## wurtzite BeO [P63mc]
PET-OMAD-S (machine-learned potential) results
mean κ_lat (T = 300 K): 338.4 W m⁻¹ K⁻¹
κ_L perpendicular to c at 300 K: 344.3 W m⁻¹ K⁻¹
phonon thermal conductivity along the c-axis at 300 K: 326.4 W m⁻¹ K⁻¹
Tr(κ_L)/3 at 300 K with zero isotopic mass variance: 345.0 W m⁻¹ K⁻¹
measured: thermal conductivity = 220 W/(m K), thermal conductivity = 370 W/(m K) (bromellite, in the basal plane), thermal conductivity = 250 W/(m K) (substrate)

## CuInSn [F-43m]
r2SCAN+D3(BJ)-ATM results
cell volume per atom: 21.0 Å^3/atom

## CdB2GeO6 [R-3]
SevenNet-0 (machine-learned potential) results
lowest optical phonon frequency at Γ (imaginary shown as negative): 131.9 1/cm

## ordered HgSe0.4Te0.6 [I-4m2]
MVS results
directionally averaged hole effective mass (harmonic mean): 0.158 m_0

## ZrPtCuAl [F-43m]
MACE-MPA-0 (machine-learned potential) results
remark: without LO-TO splitting
highest Γ-point phonon frequency: 245 1/cm

## ZrRh [Cmcm]
vdW-DF2 results
cell volume per atom: 19.6 Å^3/atom
measured: ZrRh (Pm-3m): volume = 17.24 Å³/atom (diffraction)

## B4P2AsSb [P-4m2], -1.5% uniaxial strain along [001]
r2SCAN results
lattice parameter a: 3.378 Å
unit-cell parameter c: 9.460 Å
density: 4.642 g/cm³
⟨d_NN⟩: 2.029 Å
shortest bond length from B to its first coordination sphere: 1.990 Å
distance from B to its farthest first-shell neighbor: 2.197 Å

## CaAgTeI [R-3m]
rVV10 results
incompressibility: 26 GPa

## Ca2PdIn [P4/mmm]
r2SCAN results
E_f: -0.60 eV/atom

## Ni3PtAl4 [Pmmm], on the lattice of Ru3PtAl4
HSE06 results
remark: without LO-TO splitting
highest Γ-point phonon frequency: 312 1/cm

## NaAgO2 [C2/m]
HSE06 results
E_f: -0.59 eV/atom

## TiMo2SnS8 [P2/m]
r2SCAN+D3(BJ) results
E_f: -0.84 eV/atom

## Cu3PTe4 [P-43m]
SG4 results
computed E_g: 0.00 eV

## ordered Cs0.5Rb0.5NaCdO2 [Cm]
LDA results
computed E_g: 1.03 eV

## NaKZnS2 [P3m1]
r2SCAN results
E_f: -0.81 eV/atom

## Cs2MgGeTe4 [I-42m]
PET-OMAD-S (machine-learned potential) results
elastic modulus C44: 8.36 GPa
Poisson's ratio ν_H in the Hill approximation: 0.277
polycrystalline longitudinal sound velocity: 2.451 km s⁻¹
speed of sound (shear waves, polycrystal): 1.361 km s⁻¹
θ_D from elastic constants: 136.0 K